According to PBE, P2-type CoNaO2 has a formation energy of -1.29 eV per atom.

According to r2SCAN, cubic BiRuSr2O6 (Fm-3m, cubic) (remark: not the ground state; doubtful: it includes the strain energy of another functional's geometry) has a formation energy of -2.00 eV per atom.

At the BLYP level, orthorhombic Ti2TaZrSi4 (Pmmm, orthorhombic) (remark: doubtful: it includes the strain energy of another functional's geometry) shows a formation energy of -0.17 eV per atom.

At the PBEsol+D3(BJ) level, Ga2AlAs2P (I-4m2) shows a formation energy of -0.31 eV per atom.

At the PBE level, delafossite CoPtO2 (remark: doubtful: it includes the strain energy of another functional's geometry) shows a formation energy of -0.83 eV per atom.

When ZrRu (Pm-3m) is measured, the formation enthalpy is -137 kJ/mol (calorimetry). At the PET-OMat-S (machine-learned potential) level, B2 ZrRu (Pm-3m) shows a formation energy of -0.65 eV per atom.

According to PET-OMAD-S+D3(BJ) (machine-learned potential), monoclinic AlAgCl2Br2 (Cm, monoclinic) has a formation energy of -1.11 eV per atom.

According to PW91, rhombohedral VTa2C2 (R-3m, rhombohedral) (remark: doubtful: it includes the strain energy of another functional's geometry) has a formation energy of -0.57 eV per atom.

At the r2SCAN+rVV10 level, a sheet of NbTeSe (remark: doubtful: it includes the strain energy of another functional's geometry) shows a formation energy of -0.66 eV per atom.

At the PBE level, AlB5P6 (Amm2) (remark: doubtful: it includes the strain energy of another functional's geometry) shows a formation energy of 0.13 eV per atom.

According to PBEsol, tetragonal Al4Ru3Ti7 (P4mm, tetragonal) (remark: doubtful: it includes the strain energy of another functional's geometry) has a formation energy of -0.48 eV per atom.

At the LDA level, orthorhombic Zr2CO (Imma, orthorhombic) shows a formation energy of -2.01 eV per atom.

According to MACE-MPA-0 (machine-learned potential), La4P2Se3 (P-6m2) has a formation energy of -1.44 eV per atom.

According to PBEsol, LiCaAlF6 (P-31c) has a formation energy of -3.61 eV per atom.

At the PBE level, trigonal Al3CoPt4 (P3m1, trigonal) (remark: doubtful: it includes the strain energy of another functional's geometry) shows a formation energy of -0.52 eV per atom.

At the PBEsol level, hexagonal In3Y2Mg3 (P-6m2, hexagonal) shows a formation energy of -0.05 eV per atom.

At the PET-OMat-S (machine-learned potential) level, tetragonal NiLa2SiTe6 (P4/mmm, tetragonal) shows a formation energy of -0.54 eV per atom.

According to rSCAN, cubic NbVLi2O6 (Fm-3m, cubic) has a formation energy of -2.40 eV per atom.

At the PET-MAD-S 1.6 (machine-learned potential) level, tetragonal CdPbGeSe4 (I-4, tetragonal) shows a formation energy of -0.47 eV per atom.

At the PET-MAD-S 1.6 (machine-learned potential) level, Sn7Ge3Si6 (Pm) shows a formation energy of 0.17 eV per atom.

According to PBE+U, Ag2VO2F (P-1) has a formation energy of -1.56 eV per atom.

At the LDA level, trigonal MoNbCN (P3m1, trigonal) (remark: doubtful: it includes the strain energy of another functional's geometry) shows a formation energy of -0.66 eV per atom.

In the lab, Si3N4 (β, P63) shows a formation enthalpy of -827.8 kJ/mol, or -1.226 eV/atom. At the PET-OMAD-S (machine-learned potential) level, willemite-II Si3N4 (I-43d, cubic) shows a formation energy of -1.17 eV per atom.

At the PBEsol level, CuFeOS (Pm) shows a formation energy of -0.55 eV per atom.

At the MACE-MPA-0 (machine-learned potential) level, cubic TlLiCl3 (Fm-3m, cubic) shows a formation energy of -0.98 eV per atom.

At the MACE-MPA-0 (machine-learned potential) level, tetragonal Cu3V13 (P4/mmm, tetragonal) shows a formation energy of 0.07 eV per atom.

According to vdW-DF-cx, orthorhombic SnGeO4 (Pnc2, orthorhombic) (remark: doubtful: it includes the strain energy of another functional's geometry) has a formation energy of -1.78 eV per atom.

At the PET-OMat-S (machine-learned potential) level, monoclinic GeBiSbTe4 (Cm, monoclinic) (remark: doubtful: it includes the strain energy of another functional's geometry) shows a formation energy of -0.14 eV per atom.

According to MACE-MPA-0 (machine-learned potential), tetragonal NbHf4N5 (I4/mmm, tetragonal) has a formation energy of -1.66 eV per atom.

At the PET-OMat-S (machine-learned potential) level, trigonal Hg5MgSe3Te3 (P3m1, trigonal) shows a formation energy of -0.32 eV per atom.

According to PBE, tetragonal TiHfS4 (P-4m2, tetragonal) (remark: doubtful: it includes the strain energy of another functional's geometry) has a formation energy of -1.11 eV per atom.

At the PBE+SOC level, monoclinic Sn3Si4C5Ge2 (Cm, monoclinic) (remark: doubtful: it includes the strain energy of another functional's geometry) shows a formation energy of 0.39 eV per atom.